[PBE] Sc3InAl2N6 (P4mm), neutral Al-on-In antisite defect, 48 atoms/cell: mean outward shift of the defect site's first shell of neighbours = -0.112 Å, largest shift of a host atom = 0.142 Å
[LDA] InSc2N3 (Immm), (010) slab, 9.1 Å thick film: ionization energy = 4.44 eV
[PBE] zinc-blende GaAs, C substituting for As, 1 out of 16: computed widest gap near the Fermi level = 0.461 eV, computed gap between filled and empty levels = 0.000 eV; vs expt.: undoped GaAs (cubic, F-43m): band gap = 1.4 eV (298 K)
[PBE+U] CuCrS2 (R3m), neutral missing Cu atom, 28 atoms/cell (remark: doubtful: the moment doesn't fit the electron count, so bands are partly filled on this k-mesh): net spin moment of the cell = 20.15 μB, largest spin moment on one atom = 3.161 μB
[PBEsol] Y2O3 (P-421c): formation energy = -3.45 eV per atom; vs expt.: Y2O3 (cubic, Ia-3): formation enthalpy = -455.4 kcal/mol (298 K)
[PBE+D3(BJ)] Bi2InSb3Te9 (Cm): lattice constant a = 20.08 Å, lattice constant b = 4.308 Å, lattice constant c = 14.01 Å, density = 7.096 g/cm³, mean distance to the nearest neighbour = 3.022 Å, β of the conventional cell = 127.8 °
[SCAN] SiC3 (Cc) (remark: doubtful: it includes the strain energy of another functional's geometry): energy of mixing from Si and C in the Ia-3 structure = 64.07 meV/atom
[r²SCAN+rVV10] NbWMo, (010) film, about 9 Å thick (on the ordered crystal's own axes), with Ta for the outermost Mo: density of states within about 0.2 eV of the Fermi level = 0.777 states/eV per atom
[PBE] WSTe (P3m1), neutral Te vacancy (site 3 of 4), 36-atom cell (remark: doubtful): density of states within about 0.4 eV of the Fermi level = 0.102 states/eV per atom
[MACE-MPA-0 (machine-learned potential)] ScAlGa2O6 (R3): transverse speed of sound in a polycrystal = 4.112 km/s, elastic Debye temperature = 632.2 K
[PBE+D3(BJ)] AgCuS (Cmcm), (010) surface, 10.3 Å film: ionization energy = 4.84 eV
[PBEsol] Y2Al3N5 (R-3m), neutral missing Y atom, 40 atoms/cell (remark: doubtful: the moment doesn't fit the electron count, so bands are partly filled on this k-mesh): net spin moment of the cell = 1.485 μB, largest spin moment on one atom = 0.119 μB
[r²SCAN+rVV10] Pd6GeSi2 (P3), neutral Si-on-Pd antisite defect (11-fold site), 27 atoms/cell: density of states within about 0.4 eV of the Fermi level = 0.244 states/eV per atom
[HSE06] BiIr2NbS8 (Pmn21), sheet, number of layers: 2: computed band gap = 0.65 eV
[PBE] CoNiSi4 (R-3m), Al substituting for Si (next to 4 Ni), 12.5% Al substitution: density of states within about 0.4 eV of the Fermi level = 0.270 states/eV per atom
[r²SCAN+rVV10] Ti2HfCN2 (Imm2), Pb substituting for Ti (site 2 of 2), 1 out of 10: density of states within about 0.4 eV of the Fermi level = 0.337 states/eV per atom
[HSE06@PBE] Ga2AlN3 (P63mc): computed widest gap near the Fermi level = 3.590 eV, computed gap between filled and empty levels = 3.590 eV; vs expt.: Ga2AlN3 (alloy, P63mc): band gap = 4.09 eV (film, photoluminescence peak)
[PBEsol] MoSeTe, sheet: lattice constant a = 3.380 Å, mean distance to the nearest neighbour = 2.586 Å, height between the outermost atoms = 3.473 Å, mean distance from Se to its 3 nearest neighbours = 2.531 Å
[r²SCAN+D3(BJ)] ordered HgS0.25Te0.75 (Pmm2), neutral Te-on-S antisite defect, 32 atoms/cell: computed gap between filled and empty levels = 0.000 eV
[PBE] SrNi2As2 (I4/mmm), (100) slab, 6.2 Å thick film: surface energy = 0.89 J/m²
[PBE+D3(BJ)] ZnSnN2 (Pca21), (100) slab, 8.9 Å thick film: electron affinity = 4.90 eV
[PBEsol] RuIrNiCu (Pmm2), (110) slab, 4.4 Å thick film: density of states within about 0.2 eV of the Fermi level = 1.396 states/eV per atom
[r2SCAN] NaPt3B (P6/mmm): density of states within about 0.4 eV of the Fermi level = 0.274 states/eV per atom
[MACE-MPA-0 (machine-learned potential)] LiInS2 (R3m): formation energy = -0.86 eV per atom